Experiment gives TlCl (CsCl structure, Pm-3m) a smallest direct gap of 3.41 eV (4.2 K, X6+ to X6-). According to HSE06@PBE, rock-salt TlCl has a calculated smallest direct gap of 2.853 eV.
In experiments on unstrained CsPbBr2Cl (alloy, Pnma), the band gap is 2.59 eV. At the PBEsol0 level, CsPbBr$_2$Cl [P4/mmm, #123] (-0.8% biaxial strain in the (100) plane) shows a calculated smallest direct gap of 3.096 eV.
At the PBE0@PBE level, Hg2ZnTe3 [C2] (+1% uniaxial strain along [001]) shows a calculated smallest direct gap of 1.766 eV.
At the HSE06@PBE level, AlPO$_4$ [I$\bar{4}$, #82] shows a calculated smallest direct gap of 7.657 eV.
According to WC, NaAuBr2 [R-3m] has a calculated smallest direct gap of 0.961 eV.
When SnO2 (P42/mnm) is measured, the band gap is 3.6 eV (300 K, optical). According to HSE06@PBE, SnO$_2$ [P3$_1$21, #152] has a calculated smallest direct gap of 3.292 eV.
According to DFT-PBEsol, HfZrSi$_2$O$_8$ [I$\bar{4}$m2, #119] (-2.4% uniaxial strain along [100]) has a calculated smallest direct gap of 5.305 eV.
At the DFT (r2SCAN) level, 2H-SiGe shows a calculated smallest direct gap of 0.784 eV.
Experiment gives unstrained HgSe (F-43m) a band gap of 0.0 eV (zero-gap material). At the GW (G0W0@PBE) level, cinnabar-type HgSe (+4.5% biaxial strain in the (10-10) plane, other dimensions held) shows a calculated smallest direct gap of 1.501 eV.
According to HSEsol, SrHgPBr [Pmm2, #25] (+2% uniaxial strain along [001]) has a calculated smallest direct gap of 1.647 eV.
At the PBE+D3(BJ) level, Cd$_5$Hg$_2$SeTe$_6$ [Imm2, #44] (remark: doubtful: the gap is so narrow that the bands may be crossed or inverted) shows a calculated smallest direct gap of 0.124 eV.
Measurements on YTaO4 (C2/c) find a band gap of 5.0 eV (transmittance). According to MS2, M'-type YTaO$_4$ has a calculated smallest direct gap of 4.577 eV.